Simulation summary

r2SCAN-L gives B1 strontium monosulfide a zone-center TO phonon frequency of 188 cm^-1. Experiment gives it a zone-centre TO phonon of 194 cm⁻¹ (NaCl type). HSE06+D3 gives tetrahydroxydiborane (H4B2O4) [P21/c] a length of lattice vector a of 7.564 Å, a unit-cell edge length b of 7.604 Å, a c lattice constant of 7.127 Å and a β angle of 117.70 °. BLYP gives monoclinic HfO2 [P21/c] a formation energy of -3.61 eV per atom. In the lab, it shows a formation enthalpy of -1113 kJ/mol (monoclinic, 298 K). LAK gives CsGdTe3Zn [Cmcm] a spin magnetic moment of Gd of 7.04 Bohr magnetons. HSEsol predicts that PbTe3Tl4 [I4/mcm] has a formation energy of -0.35 eV per atom. r2SCAN+rVV10 gives Ce6Si4S17 [P-1] a spin magnetic moment of Ce of 1.00 Bohr magnetons. BLYP gives manganomanganic oxide (Mn3O4) [I41/amd] a formation energy of -1.77 eV per atom. Experiment gives it a formation enthalpy of -1387.8 kJ/mol (298 K). vdW-DF2 gives hexagonal niobium disilicide an atomic volume of 15.7 Å³/atom. In experiments on it, the volume is 14.60 Å³/atom (diffraction). HSE06 gives BaGa2O8Si2 [C2/c] a formation energy of -2.67 eV per atom. HSE06 predicts that orthorhombic YFeO3 [Pnma] has a spin magnetic moment of Fe of 3.98 Bohr magnetons. MS2 predicts that lanthanum tritelluride (LaTe3) [Cmcm] has a length of lattice vector a of 4.370 Å, a unit-cell edge length b of 26.886 Å and a c lattice constant of 4.372 Å. In experiments on it, a = 4.405, c = 4.42 Å (on the paper's own axes). revPBE+D3 gives ferrous chromite (FeCr2O4) [Fd-3m] (remark: D3 may have made this false) a magnetic moment of 0.14 μB per atom. As measured, it has a saturation moment per atom of 0.12 μB (spinel, 4.2 K, at 10 kOe). revPBE gives Na2Ti2As2O [I4/mmm] a formation energy of -1.18 eV per atom. r2SCAN+rVV10's gap plus its shift to 300 K, by r2SCAN's harmonic phonons, and in part a learned potential's expansion of a structure that it relaxed and DFT didn't gives rock-salt potassium bromide (on the r2SCAN+rVV10 structure) a calculated band gap of 4.43 eV. In experiments on KBr (Fm-3m), the band gap is 7.4 eV (rock salt, mostly low-temperature values). MS2 predicts that rutile nickelous fluoride [P42/mnm] has an atomic volume of 11.1 Å³/atom. As measured, NiF2 (P42/mnm) has a volume of 11.11 Å³/atom (diffraction). r2SCANh gives disilicon dinitride oxide (Si2ON2) [Cmc21] a formation energy of -1.86 eV per atom. When Si2ON2 (Cmc21) is measured, the formation enthalpy is -925 kJ/mol (sinoite, 298.15 K). PBEsol gives half-Heusler NiSbY a formation energy of -0.95 eV per atom. HSEsol predicts that Hg3Te4Tl2 [C2/c] has a calculated band gap of 1.15 eV. As measured, Hg3Te4Tl2 (C2/c) has an optical gap of 0.9 eV (at an unstated temperature). PBE0 gives rutile ruthenia an atomic volume of 10.4 Å³/atom. In experiments on it, the volume is 10.46 Å³/atom (diffraction). G0W0@r2SCAN predicts that strontium gallium sulfide (SrGa2S4) [Fddd] (on the r2SCAN structure) has a calculated band gap of 4.65 eV. In the lab, SrGa2S4 (Fddd) shows a band gap of 4.4 eV (orthorhombic). PBE+D3 predicts that tetragonal spinel lithium zinc niobate [P4322] has a length of lattice vector a of 6.083 Å and a c lattice constant of 8.372 Å. In the lab, it shows a = 6.08, c = 8.399 Å (diffraction). r2SCAN+D3 predicts that cubic barium metastannate has a static dielectric constant of 17.8. Experimentally, it has a static permittivity of 20 (perovskite, ceramic, 293 K, at 1 MHz). r2SCAN+U predicts that BaMnF4 [Cmc21] (remark: in its own antiferromagnetic order) has a magnetic moment of 0.00 μB per atom. PBE0 gives rock-salt europium monotelluride [Fm-3m] (remark: without LO-TO splitting) a highest optical phonon frequency at Γ of 101 cm^-1. As measured, EuTe (Fm-3m) has a highest zone-centre phonon of 109.5 cm⁻¹ (film, 5 K, far-infrared transmission). optB88-vdW gives rock-salt lanthanum monosulphide an elastic tensor component C33 of 203 GPa, an elastic tensor component C44 of 22.1 GPa and an elastic tensor component C66 of 22.1 GPa. r2SCAN0 predicts that chalcostibite copper antimony disulphide has a formation energy of -0.37 eV per atom. As measured, it has a formation enthalpy of -127 kJ/mol (at 298 K, by electromotive force measurements). PBEsol predicts that α′-NaO5V2 has an atomic volume of 12.2 Å³/atom. In the lab, it shows a volume of 12.25 Å³/atom (295 K, diffraction). vdW-DF2 gives TbIG garnet a formation energy of -2.50 eV per atom. r2SCAN+D4 predicts that Magnéli phase O9V5 [P-1] has a formation energy of -2.72 eV per atom. When it is measured, the formation enthalpy is -3393 kJ/mol, or -2.512 eV/atom (powder, 298.15 K, combustion calorimetry). r2SCANh predicts that NaBrO3 [P213] has a high-frequency relative permittivity of 2.59. revTPSS predicts that α-strontium monoaluminate has a formation energy of -3.08 eV per atom. In the lab, SrAl2O4 (P21) shows a formation enthalpy of -2338.9 kJ/mol (298 K). PBE0 gives diruthenium trisilicide (Ru2Si3) [Pbcn] a length of lattice vector a of 11.008 Å, a unit-cell edge length b of 8.903 Å and a c lattice constant of 5.508 Å. As measured, it has a = 10.991, b = 8.905, c = 5.495 Å (diffraction, on the paper's own axes).